Calculated properties

Mn₃FeNi₂ (P4/mmm) | r²SCAN (remark: doubtful: it relaxed to a cell whose proportions differ from the given one's by over 8%) | V/N 12.6 Å³ per atom
Sr2RuPt3Ge4 (P-4m2), Ni substituting for Pt (4-fold site), 1 in 9 | PBEsol (remark: doubtful: it relaxed to a cell whose proportions differ from the given one's by over 8%) | substitution energy 0.98 eV
Fe3CoN4 (P-43m) | rSCAN (remark: doubtful: it includes the strain energy of another functional's geometry) | CoN–FeN mixing energy (F4̄3m endmembers as reference) -19.44 meV atom⁻¹
CsAuTe, film with its surfaces parallel to the (001) planes, thickness ~14 Å, Rb replacing the outermost Cs atoms | HSE12s | electron affinity χ 2.50 eV
YAu₄Zn₃ (R3̄m), Sc-for-Y substitution, on 1 of 4 sublattice sites | HSE06 | density of states N(E) averaged over approximately E_F ± 0.4 eV 0.320 states/eV per atom
Ca₃NiGa₃ (P1̄), Na-for-Ca substitution (next to 6 Ga and 2 Ni), on 1 of 12 sublattice sites | PBEsol | density of states N(E) averaged over approximately E_F ± 0.4 eV 0.641 states/eV per atom
Y₂Pd₆Sb₃ (P31m), Sn-for-Sb substitution, on 1 of 9 sublattice sites | r²SCAN | density of states N(E) averaged over approximately E_F ± 0.4 eV 0.410 states/eV per atom
Mg6CdZnO8 (C2/m), neutral O vacancy (site 3 of 4), 32-atom cell, from the pure elements | SevenNet-l3i5 (machine-learned potential) | ΔE_f 4.26 eV
RbHgSbSe₃ (P2₁/c), (001) slab, slab thickness = 12.6 Å | HISS | computed energy band gap 2.25 eV [measured: bulk RbHgSbSe3 (P21/c): band gap = 1.7 eV (powder, diffuse reflectance)]
NaMg₂AlSe₄ (I4̄2m) | vdW-DF2 | heat of formation -1.30 eV per atom
Pd₂AgCuIn (R3m), (112̄0) slab, slab thickness = 8.7 Å | HSE06 (remark: doubtful: it includes the strain energy of another functional's geometry) | specific surface energy 0.55 J m-2
CaY₂Cu₆ (P6/mmm) | SG4 (remark: doubtful: it includes the strain energy of another functional's geometry) | heat of formation -0.13 eV per atom
CsTaP2O8 (C2/m) | mTASK (remark: doubtful) | hole effective mass (harmonic mean over directions) 4.661 mₑ
CaTiGe₂O₇ (C2), F-for-O substitution (site 2 of 4), on 1 of 21 sublattice sites | PBEsol+DMFT | largest lasting magnetic moment of any d shell in the paramagnetic regime 0.974 Bohr magnetons | instantaneous d-shell moment (maximum over sites) 1.397 Bohr magnetons
Bi₂S₃ (R3̄c), (0001) slab, slab thickness = 9.3 Å | HSE12 (remark: doubtful: it includes the strain energy of another functional's geometry) | specific surface energy 0.33 J m-2
MgCdZn₂O₄ (I4̄2m), neutral Cd-site vacancy, 32-site supercell | r²SCAN+SOC | total magnetization of the cell 2 Bohr magnetons | maximum atom-resolved spin moment 0.411 Bohr magnetons | largest absolute orbital contribution to an atom's magnetic moment 0.001 Bohr magnetons